Calculated properties

At the PBEsol level, GaIn2YN4 (space group I4/mmm, no. 139) shows an atomic volume of 12.4 Å³ per atom.
At the PBEsol level, NaMnO2 (sodium manganese dioxide) (space group P-1, no. 2) (-1.2% biaxial strain in the (001) plane) shows an atomic volume of 10.6 Å³ per atom. As measured, unstrained NaMnO2 (C2/m) has a volume of 10.70 Å³/atom (diffraction).
At the PBE level, SnGe3Si2N8 (space group Pm, no. 6) shows an atomic volume of 12.6 Å³ per atom.
According to PBE, HfCoNiSi2 (space group I-4m2) has an atomic volume of 13.5 Å³ per atom.
According to PET-OMat-S (machine-learned potential), monoclinic tungsten(VI) oxide (space group P21/c, no. 14) (remark: doubtful) has an atomic volume of 14.3 Å³ per atom. In the lab, WO3 (P21/c) shows a volume of 13.24 Å³/atom (diffraction).
According to PBE+U, PbNi2TlF9 (space group C2/c) has an atomic volume of 14.0 Å³ per atom.
According to MACE-MPA-0 (machine-learned potential), AlInSc2N4 (space group P2/m, no. 10) (+2.25% uniaxial strain along [001]) has an atomic volume of 11.2 Å³ per atom.
According to PBEsol, CdSiN2 (space group Cm, no. 8) has an atomic volume of 12.1 Å³ per atom.
At the LDA level, Li5PS4Cl2 (space group Amm2) shows an atomic volume of 17.3 Å³ per atom.
At the optB88-vdW level, ZnCl2 (zinc chloride) (space group C2/m, no. 12) shows an atomic volume of 21.5 Å³ per atom. When ZnCl2 (P21/c) is measured, the volume is 25.10 Å³/atom (diffraction).
According to PBEsol, InAu3 (space group P-6m2, no. 187) has an atomic volume of 18.2 Å³ per atom. Measurements on InAu3 (Pmmn) find a volume of 17.98 Å³/atom (diffraction).
According to PBE+D3(BJ), AuGaI4 (space group C2/m) (at 3 GPa) has an atomic volume of 29.9 Å³ per atom.